Ni2Al (I4/mcm) by DFT (r2SCAN) -> density of states within about 0.2 eV of the Fermi level 0.595 states/eV per atom
Co7Sn (Fm-3m), +1.6% uniaxial strain along [110] by LAK -> magnetic moment 1.55 μB/atom
CuPd4Se (C2/m) by DFT (r2SCAN) -> mean distance from the Cu site to its 14 nearest neighbours 2.889 Å
NaAu3MnTe4 (P-43m), on the lattice of NaAu3TiTe4 by rMS-RPBEl -> theoretical band gap 0.00 eV
Hf2Pt2GaBi (Fdd2) by PET-OMat-S (machine-learned potential) -> volume 21.4 Å³/atom
rubidium indium molybdate (RbInMo2O8) (P-3m1) by DFT (r2SCAN) -> formation energy -2.18 eV/atom
Ni3Sn (P6_3/mmc) by hybrid DFT (HSE06) -> density of states within about 0.2 eV of the Fermi level 0.309 states/eV per atom
B6PN3Sb2 (P3m1) by PET-OMat-S (machine-learned potential) -> bulk modulus 126 GPa
Hf2FeSi (Pmmn) by r2SCAN+rVV10 -> magnetic moment 0.32 μB/atom
Ir2AgRu4 (Imm2), at 6 GPa by DFT (LDA) -> theoretical band gap 0.00 eV
Pd2P (Cmc2_1) by HSEsol -> density of states within about 0.4 eV of the Fermi level 0.225 states/eV per atom
CsAgCdS2 (P2/c) by r2SCANh -> theoretical band gap 3.01 eV [lab value: CsAgCdS2 (alloy, I4/mmm): band gap 2.42 eV (diffuse reflectance)]